r2SCAN+U predicts that Ca$_{2}$FePtO$_{6}$ [C2/m] has a K$_{0}$ of 172 GPa.

r2SCAN+U predicts that åkermanite-type Sr$_{2}$CoSi$_{2}$O$_{7}$ has a K$_{0}$ of 96 GPa.

r2SCAN meta-GGA gives Sc$_{4}$Pt$_{3}$Cu [R-3m] a K$_{0}$ of 135 GPa.

r2SCAN+rVV10 gives K$_{2}$CuTaS$_{4}$ [Fddd] a K$_{0}$ of 25 GPa.

r2SCAN+U predicts that CuMg$_{14}$FeO$_{16}$ [Pmmm] has a K$_{0}$ of 168 GPa.

r2SCAN meta-GGA predicts that Hf5Rh2In4 [Pbam] has a K$_{0}$ of 125 GPa.

r2SCAN+U gives Mg2MnO4 [P4122] a K$_{0}$ of 166 GPa.

Experiment gives TiOCl (Pmmn) a bulk modulus of 31 GPa (orthorhombic layered oxyhalide, ambient-pressure phase, 300 K, synchrotron x-ray powder diffraction). r2SCAN+U+rVV10 predicts that TiOCl [Pmmn] has a K$_{0}$ of 42 GPa.

r2SCAN meta-GGA gives CuGaCl$_{4}$ [Pna2$_{1}$] a K$_{0}$ of 9 GPa.

r2SCAN meta-GGA gives Y$_{2}$Ni$_{4}$SnGe$_{3}$ [P-4m2] a K$_{0}$ of 128 GPa.

r2SCAN meta-GGA gives YCo$_{2}$SiP [I4mm] a K$_{0}$ of 154 GPa.

r2SCAN meta-GGA predicts that La$_{2}$Pd$_{4}$AsP$_{3}$ [P-4m2] has a K$_{0}$ of 128 GPa.

r2SCAN meta-GGA predicts that Au$_{3}$In$_{4}$ [C2/m] has a K$_{0}$ of 80 GPa.

r2SCAN meta-GGA gives TeO$_{3}$ [Pnna] a K$_{0}$ of 87 GPa.

r2SCAN meta-GGA predicts that VCrGaN [P-3m1] has a K$_{0}$ of 149 GPa.

r2SCAN meta-GGA predicts that Sc$_{2}$GaAl$_{3}$ [Pmm2] has a K$_{0}$ of 91 GPa.